GeSi5N8 (Pm), under +2.25% shear between [001] and [010] by PBE0@PBE => calculated direct band gap 6.372 eV
coesite (SiO2) (C2/c) by HSE06 => calculated direct band gap 7.824 eV; vs experimental value: SiO2 (P42/mnm): optical gap 8.75 eV (single crystal, 290 K, optical absorption threshold)
Na2TaNbO6 (R-3) by PBEsol => calculated direct band gap 2.355 eV
In2ZrN2S2 (P-6m2) by HSE06 => calculated direct band gap 0.176 eV
Ce3ZrO8 (P4/mmm), initially P4/mmm by HSE06 => calculated direct band gap 3.670 eV
MgZn3O4 (P3m1), biaxial ε∥ = +1%, (11-20) plane by HSE06@PBE => calculated direct band gap 2.918 eV; vs experimental value: MgZn3O4 (alloy, P63mc): band gap 3.83 eV (film, optical absorption)
ZnSn3O4 (P4mm), at 1 GPa by PBE0@PBE => calculated direct band gap 2.928 eV
SrCaSn2O6 (P4/mmm) by HSE06 => calculated direct band gap 4.272 eV